Computed values

According to revPBE, Ba₂V₂Te₂O₁₁ (P2₁/m, No. 11) has a unit-cell edge length a of 7.829 Å, a b of 7.883 Å, a lattice parameter c of 9.955 Å and a crystallographic angle β of 94.32 °.

At the B3LYP level, Cr7C3 (Pnma) shows a calculated band gap of 0.47 eV. Measurements on Cr7C3 (hexagonal, P63mc) find a band gap of 0 eV (metallic, no gap).

At the revPBE level, HgTe (F-43m, No. 216) shows a volume per atom of 38.0 Å^3/atom. When HgTe (F-43m) is measured, the volume is 33.85 Å³/atom (diffraction).

According to vdW-DF2, CsSc(SeO₃)₂ (Pnma, No. 62) has a ΔHf of -1.90 eV/atom.

According to r2SCANh, FeV2O4 (Fd-3m) has a spin moment of iron of 3.70 Bohr magnetons and a spin moment of vanadium of 1.74 Bohr magnetons. Experiment gives FeV2O4 (Fd-3m) an ordered moment of 0.85 μB (spinel, for V).

According to revPBE, rocksalt SrTe (Fm-3m, No. 225) has a modulus of elasticity in shear (isotropic) of 19.0 GPa, an E (polycrystalline average) of 47.1 GPa, a polycrystalline Poisson's ratio ν of 0.236, an elastic constant C11 of 67.0 GPa, an elastic constant C12 of 11.1 GPa and an elastic constant C13 of 11.1 GPa.

According to r2SCAN+D3, CdCl2-type CoCl₂ (R-3m, No. 166) (remark: D3 may have made this false) has a spin moment of cobalt of 2.60 Bohr magnetons. As measured, it has an ordered moment of 3.1 μB (rhombohedral, for Co, neutron diffraction).

According to DFT-LDA, Hg₂SO₄ (P2/c, No. 13) has a ΔHf of -1.18 eV/atom. Measurements on it find a formation enthalpy of -1.1 eV/atom (monoclinic, 298 K).

According to r2SCAN with spin-orbit coupling, by independent particles and with the shift to HSE06's gap, at 589 nm, CsCl-type CsI (Pm-3m, No. 221) (after r2SCAN+rVV10 structural relaxation) has a RI of 1.88 and a birefringence of 0.000. In the lab, it shows a refractive index of 1.79 (emission peak 550 nm).

At the HSE06 hybrid DFT level, chalcopyrite AgGaTe₂ shows a calculated Eg^dir of 1.19 eV. In the lab, it shows a band gap of 1.32 eV (chalcopyrite, 298 K, direct).

According to revPBE+D3, haydeeite (Cu₃Mg(OH)₆Cl₂) (remark: in its own antiferromagnetic order) has a magnetic moment per atom of 0.00 Bohr magnetons per atom.

At the PBE+D3 level, KInSe2 (C2/c) (remark: it relaxed far from the starting structure) shows a ΔHf of -0.90 eV/atom.

According to B3LYP, InPS₄ (I-4, No. 82) has a volume per atom of 27.4 Å^3/atom. When it is measured, the volume is 23.87 Å³/atom (diffraction).

According to DFT (PBE), B2 CoAl (Pm-3m, No. 221) has an elastic constant C33 of 302 GPa, an elastic constant C44 of 142 GPa and an elastic constant C66 of 142 GPa.

At the DFT-LDA level, Mg7Si4O14(OH)2 (C2) shows a ΔHf of -2.95 eV/atom.

According to vdW-DF2, CsCl-type LuPd (Pm-3m, No. 221) has a ΔHf of -0.95 eV/atom.